Computed values

With DFT (PBEsol), we obtain for a (0001) slab of hexagonal YH3O3 (No. 176) (film thickness 8.7 Å) an ionization potential of 5.50 eV.
Calculations on CaPd4Ga6 (No. 187) with r2SCAN meta-GGA yield a density of states within about 0.4 eV of the Fermi level of 0.336 states/eV per atom.
With LAK, we obtain for a (110) slab of KBaSb (No. 216) (film thickness 8.6 Å) an ionization potential of 3.13 eV.
Calculations on TaSiC2 (No. 160) with HSE06 hybrid DFT yield a density of states within about 0.4 eV of the Fermi level of 0.230 states/eV per atom.
Calculations on Au_Ge in GeBi2Te4 (No. 166) (1 in every 4 substituted) with r²SCAN+rVV10 yield a theoretical widest gap near the Fermi level of 0.696 eV and a theoretical gap between filled and empty levels of 0.000 eV. When undoped GeBi2Te4 (R-3m) is measured, the band gap is 0.18 eV.
With HSE06 hybrid DFT, we obtain for chalcopyrite copper aluminum telluride a theoretical widest gap near the Fermi level of 2.186 eV and a theoretical gap between filled and empty levels of 2.186 eV. In experiments on it, the band gap is 2.06 eV.
Calculations on the (11-20) surface of HgBiAs (P3m1) (6.1 Å film) with HISS+SOC (remark: doubtful: this k-mesh is coarse for a metal) yield an ionization potential of 4.72 eV.
Calculations on MgMn2Pd5 (No. 139) with r2SCAN meta-GGA yield a lattice constant a of 4.064 Å and a lattice constant c of 14.55 Å.
With WC, we obtain for O_i× in LaVO4 (lanthanum orthovanadate) (No. 88) (relative to the pure elements, supercell of 48 atoms) (remark: doubtful: it includes the strain energy of another functional's geometry) a defect formation energy of 1.09 eV.
With HSE06 hybrid DFT, we obtain for a (101) slab of BaAl2Ge2 (No. 139) (film thickness 16.1 Å) (remark: doubtful: it includes the strain energy of another functional's geometry) a surface energy of 0.73 J/m².
Calculations on Ga7BIn4P8As4 (No. 42) with DFT (PBEsol) yield a mean electron mass of 0.10 electron masses.
Calculations on a sheet of CdSn2O2Br2 (C2/m) (2 layers) with HSE12s yield an ionization potential of 6.35 eV.
With r2SCAN meta-GGA, we obtain for a (10-10) slab of Zr3FeAl3Si2 (No. 189) (film thickness 17.1 Å) a surface energy of 1.57 J/m².
Calculations on Pt substituting for Co in Zr2CoNiSb2 (Fdd2) (1 in 4) with v2-sregTM yield a density of states within about 0.4 eV of the Fermi level of 0.519 states/eV per atom.
With HISS, we obtain for a 2D form of Hf3Ti2S10 an electron affinity of 5.32 eV.
Calculations on Ti_Bi (site 2 of 3) in Bi3InSe6 (No. 8) (1 in every 9 substituted) with HSE06+D3(BJ) (remark: doubtful) yield a theoretical widest gap near the Fermi level of 0.896 eV. In the lab, Bi1.5In0.5Se3 (alloy, R-3m) shows a band gap of 0.6 eV (film, optical).